| Crystal | Space group | System | Functional | Remark | Result | experimental value |
|---|---|---|---|---|---|---|
| Sr4PBiO | I4mm, No. 107 | - | optPBE-vdW | - | formation energy -1.66 eV/atom | - |
| BAl3P3As | Pmm2 | - | GFN1-xTB (tight binding) | - | elastic Debye temperature 453.7 K | - |
| SrPd7 | Fm-3m, No. 225 | - | SevenNet-l3i5 (machine-learned potential) | - | bulk modulus 131 GPa | - |
| GaAl3Sb4 | Amm2, No. 38 | - | DFT-PBEsol | doubtful | mean lattice thermal conductivity at 300 K 32.41 W/(m K); mean lattice thermal conductivity at 300 K with a single isotope of each element 33.00 W/(m K) | - |
| V2MoCr | Fm-3m, No. 225 | +1.5% strain applied along the [110] axis | MACE-MPA-0 (machine-learned potential) | - | volume 13.5 Å³/atom | - |
| Mn4Pd3Fe | P4/mmm, No. 123 | - | PBEsol+DMFT | - | largest lasting moment of a d shell in the paramagnet 3.965 μB; largest instantaneous moment of a d shell 4.044 μB | - |
| BaSrZrS4 | P21/m | on the lattice of BaSrTiS4 | DFT-r2SCAN | - | mean distance to the nearest neighbour 2.566 Å; mean distance from the Zr site to its 4 nearest neighbours 2.375 Å | - |
| LaInTe2 | R3m, No. 160 | - | DFT-PBEsol | - | highest zone-centre vibration of the computed cell 131.9 cm⁻¹ | - |
| LaYO3 | P3m1 | -2.25% biaxial strain in the (0001) plane | PET-OMat-S (machine-learned potential) | - | mean lattice thermal conductivity at 300 K 4.156 W/(m K); lattice thermal conductivity across the c axis at 300 K 4.158 W/(m K); lattice thermal conductivity along the c axis at 300 K 4.153 W/(m K); mean lattice thermal conductivity at 300 K with a single isotope of each element 4.157 W/(m K) | - |
| TaPt2 | Immm, No. 71 | at 3 GPa | MACE-MPA-0 (machine-learned potential) | - | volume 16.1 Å³/atom | TaPt2 (Cmcm) at ambient pressure: volume = 15.90 Å³/atom (diffraction) |
| half-Heusler lithium zinc arsenide | F-43m, No. 216 | at 4.5 GPa | DFT-PBEsol | doubtful | mean electronic relative permittivity 11.62; long-wavelength refractive index (mean over directions) 3.409 | - |
| HfZr4TaN6 | P3m1, No. 156 | - | DFT-PBEsol | - | bulk modulus 281 GPa | - |
| Na4AuI2Cl | P2/m, No. 10 | - | r2SCAN+D3(BJ)-ATM+SOC | - | hole mass (harmonic mean over directions) 0.791 m_e | - |
| 2H-CuAlO2 | P63/mmc | -4.5% uniaxial strain along [1-100] | PBEsol+DMFT | - | largest lasting moment of a d shell in the paramagnet 0.000 μB; largest instantaneous moment of a d shell 0.365 μB | - |
| LiCu2BiS4 | I-42m | +1.5% biaxial strain in the (001) plane | DFT-r2SCAN | - | volume 21.1 Å³/atom | - |
| CsK2Ac3Te6 | C2/m, No. 12 | - | HISS+SOC | - | volume 43.4 Å³/atom | - |
| InVSe2 | P-6m2 | - | OFR2 | - | formation energy -0.65 eV/atom | - |
| Sc2Ir3Ga | R-3m, No. 166 | - | DFT-HSE06 | - | theoretical band gap 0.00 eV | - |
| Fr4AgBr3 | Cmmm | - | DFT-HSE06 | - | lowest optical phonon at the zone centre (negative if imaginary) 19.18 cm⁻¹ | - |
| Be3CdSe2Te2 | C2, No. 5 | - | DFT (LDA) | - | theoretical band gap 2.05 eV | - |
| Ti3Mn3IrRh2Sn3 | Imm2, No. 44 | - | HISS+SOC | - | theoretical band gap 1.11 eV | - |
| NaCl-type indium monotelluride | - | - | CHGNet 0.3.0 (machine-learned potential) | - | volume 31.1 Å³/atom | volume = 29.22 Å³/atom (diffraction) |
| CsNaMg2As2 | P4mm | - | DFT-r2SCAN | doubtful | static dielectric constant 11.9 | - |
| PtPd2 | P-3m1 | +3% biaxial strain in the (0001) plane, other dimensions held | DFT-HSE06 | - | theoretical band gap 0.00 eV | - |